GGA-PBEsol gives AgMn2GaTe4 (I-42m, tetragonal) (remark: not the ground state) a formation energy per atom of -0.1 eV/atom.
HSE06 gives TaO2F (Imma) a calculated bandgap of 4.1 eV. Measurements on TaO2F (perovskite-type with empty A site, Pm-3m) find a band gap of 4.1 eV (powder, diffuse reflectance).
LDA gives γ-indium(II) selenide (remark: without LO-TO splitting) a highest optical phonon frequency at Γ of 227 cm⁻¹. Experimentally, it has a highest zone-centre phonon of 225 cm⁻¹ (γ (3R), single crystal, A1 nonpolar mode, Raman scattering).
HISS predicts that Cu2ZnSiSe2Te2 (Fmm2, orthorhombic) (-1% uniaxial strain along [001]) has a calculated bandgap of 1.4 eV.
HSE06 gives CaGeO (P4/nmm) (on the lattice of CaGeN) a calculated bandgap of 0.0 eV.
GGA-PBEsol gives ReCoB2 (Amm2) a formation energy per atom of -0.3 eV/atom.
GGA-PBEsol gives SrPbSn2O6 (R3, rhombohedral) (remark: without LO-TO splitting) a highest optical phonon frequency at Γ of 585 cm⁻¹.
GGA-PBEsol gives ScZr2NbO8 (I-4, tetragonal) a mh* (harmonic average over directions) of 1.745 m_e, a c11 of 379.9 GPa, a c12 of 136.4 GPa, a c13 of 80.75 GPa and a c33 of 304.0 GPa.